Simulation summary

Within PBEsol, the (110) surface of Ba2YNbO6 (Fm-3m) (5.9 Å film) is found to have a theoretical E_gap of 2.39 eV. Measurements on bulk Ba2YNbO6 (Fm-3m) find a band gap of 3.8 eV (powder, diffuse reflectance). Within HSE06, Cd substituting for Na in NaAgIn2Te4 (I-4) (1 in 4) is found to have a theoretical widest DOS gap near the Fermi level EF of 1.174 eV and a theoretical E_LUMO − E_HOMO of 0.000 eV. The (010) surface of Y2PtSi (Amm2) (4.0 Å film) was studied in HSE06, where its theoretical E_gap equals 0.36 eV. GaZnTiZr (1 0 0) (#119) (6.2 Å film) was studied in LDA, where its D(E) averaged from about 0.2 eV below to about 0.2 eV above EF equals 1.156 states/eV per atom. Cu2CoSiO5 (C2/m) was studied in r²SCAN, where its largest local magnetic moment (spin contribution) equals 2.650 μB. Within MACE-MPA-0 (machine-learned potential), Pd2PtCo3 (#12) (remark: without LO-TO splitting) is found to have a highest Γ-point phonon frequency of 223 cm⁻¹. Zn8K4SrRb11Ge8 (#8) was studied in r²SCAN, where its a-axis lattice constant equals 16.13 Å, its b-axis length equals 12.24 Å and its unit-cell edge length c equals 10.76 Å. Cd-site Zn (site 4 of 6) in HgCd6Se7 (#160) (1 in 18) was studied in LDA (remark: doubtful: it includes the strain energy of another functional's geometry), where its substitution energy E_sub equals -0.16 eV. Within PBEsol, Cu2Pd4AlMg9 (#1) (close pair) is found to have a D(E) averaged from about 0.4 eV below to about 0.4 eV above EF of 0.336 states/eV per atom. Within r2SCAN-L, neutral P on the Fe site (11-fold site) in Fe6ZrP4 (#187) (33-atom cell, from the pure elements) (remark: doubtful: it includes the strain energy of another functional's geometry) is found to have an E_f of 2.52 eV. K2TeI2Br2 (Fmmm) was studied in PBEsol (remark: doubtful), where its me* equals 0.35 m_e. A neutral In-on-P antisite (site 2 of 3) in In2PAs (Pmm2) (32-atom cell) was studied in HSE06 (remark: doubtful: the moment doesn't fit the electron count, so bands are partly filled on this k-mesh), where its theoretical E_LUMO − E_HOMO equals 0.000 eV, its total spin moment ms of the cell equals 1.5 μB and its largest local magnetic moment (spin contribution) equals 0.233 μB. InRhZrMg (1 1 0) (#216) (9.3 Å film) was studied in vdW-DF-C09 (remark: doubtful: it includes the strain energy of another functional's geometry), where its surface energy σ equals 1.77 J/m^2. Sn2Ti6O (1 1 1) (#225) (14.3 Å film) was studied in BEEF-vdW, where its theoretical E_gap equals 0.00 eV. Te-site S (site 1 of 2) in titanium ditelluride (TiTe2) (#186) (1 in 16) was studied in r2SCAN+D3(BJ), where its a-axis lattice constant equals 3.739 Å, its unit-cell edge length c equals 13.47 Å, its mean dopant-site bond length (CN = 3) equals 2.409 Å and its change in average atomic volume equals -1.059 %. ZnHg2Te3 (0 1 0) (#9) (6.8 Å film) was studied in N12, where its VBM depth below vacuum equals 4.75 eV. Within mBEEF, Mo2VC2 (11-20) (#166) (10.3 Å film) is found to have a vacuum work function of 4.14 eV. Sc5RhPd4 (P4/mmm) was studied in r2SCAN+SOC (remark: doubtful: the k-mesh, or the interpolation on it, may be too coarse), where its D(E) averaged from about 0.2 eV below to about 0.2 eV above EF equals 0.569 states/eV per atom. Within HSE06, Cu-site Ag in stannite-type ZnCu2GeTe4 (1 in 8) is found to have a theoretical E_LUMO − E_HOMO of 0.385 eV. Within LDA, Sb-site Bi (site 2 of 2) in ordered GaAs0.75Sb0.25 (#8) (1 in 6) (remark: doubtful: it includes the strain energy of another functional's geometry) is found to have a substitution energy E_sub of 0.50 eV. Within DD-RSH-CAM, Te-site Sb (site 3 of 4) in Cd6SSeTe4 (#156) (1 in 12) is found to have a theoretical E_LUMO − E_HOMO of 0.000 eV. Within r2SCAN+rVV10, the (001) surface of Mo2As3 (P21/m) (8.6 Å film) (remark: doubtful: it includes the strain energy of another functional's geometry) is found to have a surface energy σ of 1.61 J/m^2. KSeO4 (#2) was studied in mBJ (remark: doubtful), where its me* equals 4.20 m_e. A slab cut parallel to the (001) plane of Zr8Sc (about 9 Å thick, with Lu for the outermost Sc) was studied in r²SCAN, where its vacuum work function equals 3.76 eV.